| formula | symmetry | case | lab value | method | cell volume per atom [Å^3/atom] |
|---|---|---|---|---|---|
| Nb₂W₃ | C2/m, #12 | - | - | GGA-PBEsol | 16.3 |
| spinel LiTi2O4 | Fd-3m | +0.75% biaxial strain in the (001) plane | unstrained LiTi2O4 (Fd-3m): volume = 10.55 Å³/atom (diffraction) | MACE-MPA-0 (machine-learned potential) | 10.8 |
| InCuBr₄ | P2/m, #10 | - | - | DFT-LDA | 25.1 |
| AlSc₂N₃ | I4/mmm, #139 | - | - | GGA-PBEsol | 10.4 |
| CdSnO2 | P4mm | at 2 GPa | - | rev-vdW-DF2 | 16.3 |
| SnSSe | R3m | -0.8% uniaxial strain along [1-100] | - | GGA-PBE | 26.6 |
| Ga₄Fe | Im3̄m, #229 | - | - | PET-OMat-S (machine-learned potential) | 17.3 |
| delta-Ni₃Sb | - | - | volume = 13.02 Å³/atom (diffraction) | GGA-PBE | 13.0 |
| MgZnO2 | R3m | - | - | SevenNet-l3i5 (machine-learned potential) | 12.3 |
| SnZnSe₂ | Pm, #6 | - | - | BLYP | 30.0 |
| Cd₅MgS₆ | P31m, #157 | +1% strain applied along the [0001] axis | - | GGA-PBEsol | 24.5 |
| rock-salt InSb | - | (001) plane strained biaxially by +0.5% | unstrained InSb (F-43m): volume = 34.12 Å³/atom (diffraction) | r²SCAN | 28.4 |
| romarchite (SnO) | - | (001) plane strained biaxially by -1% | unstrained SnO (P4/nmm): volume = 17.46 Å³/atom (diffraction) | rVV10 | 18.5 |
| α-GeS | - | - | volume = 20.48 Å³/atom (diffraction) | rev-vdW-DF2 | 20.9 |
| MoSeTe | P3̄m1, #164 | - | - | rev-vdW-DF2 | 22.9 |
| ordered CdS₀.₆Se₀.₄ | R3m, #160 | - | - | PET-OMat-S (machine-learned potential) | 27.6 |